First-principles data

rhombohedral CdZn2Al2O6 (R3m)
functional: SevenNet-0 (machine-learned potential)
remark: without LO-TO splitting
highest Γ-point phonon frequency: 664 cm^-1

MgCuZn2O4 (Cm)
functional: DFT-PBEsol
mean density of states in a window of roughly ±0.2 eV centred on E_F: 0.383 states/eV per atom
spin polarization near E_F: -68.79 %
largest local spin magnetic moment μ_spin: 0.569 Bohr magnetons

rhombohedral Be2Zn3S3Se2 (R3m), under biaxial strain of -2.25% in the (0001) plane
functional: PET-OMAD-S (machine-learned potential)
strain-induced change in total energy: 9.338 meV atom⁻¹
mean in-plane stress σ_∥ (positive = tensile): -3.744 GPa

orthorhombic Al4P2AsSb (Pmm2), +3% uniaxial deformation along [001], cell otherwise fixed
functional: DFT-PBEsol
computed bandgap energy: 0.36 eV

trigonal ordered In0.5Ga0.5N (P3m1), [11-20] axis strained uniaxially by -1.5%
functional: MACE-MPA-0 (machine-learned potential)
strain-induced change in total energy: 1.582 meV atom⁻¹
uniaxial stress (tension positive): -2.462 GPa

BiSbTe3, 2D slab, -0.5% in-plane biaxial strain
functional: DFT-PBE
hole conductivity effective mass (directional harmonic mean): 0.651 m_e

SiGe5Sb8 (Pm)
functional: PET-OMat-S (machine-learned potential)
remark: without LO-TO splitting
highest Γ-point phonon frequency: 339 cm^-1

trigonal Ga3SbAs2 (P3m1)
functional: DFT-PBE
volumetric mass density: 5.157 g/cm³
average distance from each atom to its closest neighbor: 2.518 angstrom
unit-cell parameter a: 4.178 angstrom
unit-cell parameter c: 10.24 angstrom
average distance from the Sb site to its 4 nearest neighbors: 2.630 angstrom

orthorhombic CoNiB (Fmmm), under biaxial strain of -1.2% in the (100) plane
functional: DFT-PBEsol
net magnetic moment μ: 0.17 μB per atom

orthorhombic Ta2NbSi6 (C222)
functional: PET-MAD-S 1.6 (machine-learned potential)
average volume per atom: 14.3 Å³ per atom

Zr2SeTe3 (P3m1), at 6 GPa
functional: PBE+D3(BJ)
mean density of states in a window of roughly ±0.2 eV centred on E_F: 0.452 states/eV per atom

tetragonal ordered Hf0.75Zr0.25O2 (P-4m2), under biaxial strain of -1% in the (100) plane
functional: HSE06@PBE
computed smallest direct gap: 6.381 eV

tetragonal Hf5Co4Ni (P4/mmm), under biaxial strain of +3% in the (001) plane
functional: DFT-PBE
mean density of states in a window of roughly ±0.2 eV centred on E_F: 1.062 states/eV per atom
spin polarization near E_F: -12.97 %
largest local spin magnetic moment μ_spin: 0.725 Bohr magnetons

tetragonal Sr2HfSnO6 (I4/m), under 6 GPa
functional: DFT-PBE
average volume per atom: 13.3 Å³ per atom

monoclinic Sn5Cd3O8 (Cm), under biaxial strain of -1.2% in the (001) plane
functional: rVV10
strain-induced change in total energy: 0.628 meV atom⁻¹
mean in-plane stress σ_∥ (positive = tensile): -0.450 GPa

monoclinic AlGa3P2Sb2 (Cm)
functional: DFT-PBE
computed bandgap energy: 0.00 eV

hexagonal GaPbO2 (P63/mmc)
functional: DFT (LDA)
remark: doubtful: it includes the strain energy of another functional's geometry
ΔE_f: -1.03 eV per atom

monoclinic SnGe6Pb (Pm), under biaxial strain of -2% in the (100) plane
functional: MACE-MPA-0 (machine-learned potential)
average volume per atom: 26.2 Å³ per atom

orthorhombic Sb2SSeI2 (Pmn21), [010] axis strained uniaxially by +1.2%
functional: PBE+D4
computed smallest direct gap: 1.484 eV

hexagonal WPb2 (P6422), same cell size and shape as WSn2
functional: DFT-PBE
elastic constant C44: 45.65 GPa
ν (Hill average): 0.342
longitudinal acoustic velocity (polycrystalline average): 3.953 km s⁻¹
transverse sound velocity v_t of the polycrystalline aggregate: 1.936 km s⁻¹
Debye temperature (elastic): 238.8 K

MgZnO2 (Cm), Cm order with 44% unlike pairs
functional: PBE+D3(BJ)
remark: doubtful: it includes the strain energy of another functional's geometry
E − E(Cm order, 56% unlike pairs): 1.131 meV atom⁻¹

rhombohedral ordered AlAs0.5Sb0.5 (R3m), +1.5% [1-100]/[0001] shear strain
functional: HSE06@PBE
computed bandgap energy: 1.19 eV

tetragonal NbWAl6 (P4/mmm), under 4 GPa
functional: rev-vdW-DF2
mean density of states in a window of roughly ±0.2 eV centred on E_F: 0.429 states/eV per atom

monoclinic ordered GeS0.5Te0.5 (Cm), under biaxial strain of -0.75% in the (100) plane
functional: PW91
computed bandgap energy: 0.65 eV

Ni2Ge (Pnma)
functional: PW91
remark: doubtful: it includes the strain energy of another functional's geometry
ΔE_f: -0.26 eV per atom
observed: formation enthalpy -26.3 kcal/mol (298 K)

cubic Sc3SnC (Pm-3m)
functional: DFT-r2SCAN
ν (Hill average): 0.179
longitudinal acoustic velocity (polycrystalline average): 6.860 km s⁻¹
transverse sound velocity v_t of the polycrystalline aggregate: 4.288 km s⁻¹
Debye temperature (elastic): 530.8 K

orthorhombic strontium titanium trioxide (Amm2)
functional: DFT-PBEsol
unit-cell parameter a: 3.893 angstrom
unit-cell parameter b: 5.513 angstrom
unit-cell parameter c: 5.517 angstrom
volumetric mass density: 5.145 g/cm³
average distance from each atom to its closest neighbor: 2.073 angstrom
shortest Sr–neighbor distance in the first coordination shell: 2.700 angstrom
observed: SrTiO3 (perovskite, Pm-3m): density 5.12 g/cm³ (from unit-cell volume)

trigonal W2ZrS6 (P3m1), under biaxial strain of -0.5% in the (0001) plane
functional: PBE+D3(BJ)
unit-cell parameter a: 3.254 angstrom
unit-cell parameter c: 17.96 angstrom
volumetric mass density: 6.566 g/cm³
average distance from each atom to its closest neighbor: 2.453 angstrom
shortest W–neighbor distance in the first coordination shell: 2.426 angstrom
longest W bond length in the first coordination shell: 2.429 angstrom

tetragonal Lu3InN4 (I4/mmm)
functional: DFT-PBE
computed smallest direct gap: 0.682 eV

orthorhombic FeTeSe (Pmn21), under biaxial strain of +2% in the (001) plane, other dimensions fixed
functional: DFT-PBE
average distance from each atom to its closest neighbor: 2.469 angstrom
shortest Se–neighbor distance in the first coordination shell: 2.440 angstrom
longest Se bond length in the first coordination shell: 2.806 angstrom

alpha-Sn (Fd-3m)
functional: DFT-PBEsol
bulk modulus B_0: 41 GPa
observed: bulk modulus 43 GPa (diamond cubic (alpha))

monoclinic Mo2NbCN2 (Pm), under biaxial strain of -1.2% in the (001) plane
functional: DFT-PBEsol
unit-cell parameter a: 4.997 angstrom
unit-cell parameter b: 2.819 angstrom
unit-cell parameter c: 5.216 angstrom
volumetric mass density: 8.345 g/cm³
average distance from each atom to its closest neighbor: 2.026 angstrom
shortest N–neighbor distance in the first coordination shell: 1.976 angstrom